DFT results

Formula, Space group, Case, Functional, Remark, Result
trigonal Li₄Cd₂As₂S, "P-3m1, #164", -, DFT-HSE06, -, computed E_g (direct) 1.62 eV; computed band gap in the presence of spin-orbit coupling 1.52 eV
Li2SrCaGa2N4, P21/c, -, an estimate of Ce³⁺'s light (r²SCAN+U ΔSCF and a learned potential's force constants), -, predicted Stokes shift ΔS of the Ce³⁺ activator 0.23 eV; predicted full width at half maximum of each of the two Ce³⁺ emission sub-bands at 300 K 203 meV
monoclinic Ti₅Au₄, "C2/m, #12", -, DFT-r2SCAN, the magnetic order is undecided, magnetic moment 0.00 μ_B/atom
orthorhombic CsPt₅SnTe₂, "Pmma, #51", -, DFT-r2SCAN, -, computed band gap 0.00 eV
monoclinic LaYI₂Cl₄, "C2, #5", -, DFT-HSE06, -, computed E_g (direct) 4.84 eV; D_calc 3.01 g/cm3; E_compound − E_competing phases 34 meV/atom
orthorhombic Ca₂PbO₄, "Pbam, #55", "element: O, temperature: 1200, vacancies: 2", "PET-MAD corrected by r²SCAN, by classical dynamics", -, "log₁₀ D_tr of O (or upper bound) at 1200 K for a vacancy fraction of 2% on its sublattice (classical MD, DFT-corrected potential) -8.08 cm²/s; logarithm of the oxygen ion conductivity (or its upper limit) at 1200 K with 2% vacancies on the oxygen sublattice -2.54 log₁₀ of S/cm; O diffusion activation energy E_a (2% of O sites vacant, MD with a DFT-corrected MLIP) 1.20 eV"
CsAlTiO4, Pna21, -, r²SCAN+rVV10, -, D_calc 3.61 g/cm3; E_compound − E_competing phases 1 meV/atom; E_coh 6.08 eV/atom
triclinic Mg₈Hg₃ReTe₁₂, "P1, #1", -, r²SCAN+rVV10, -, shear modulus of elasticity 12 GPa; Young's modulus 33 GPa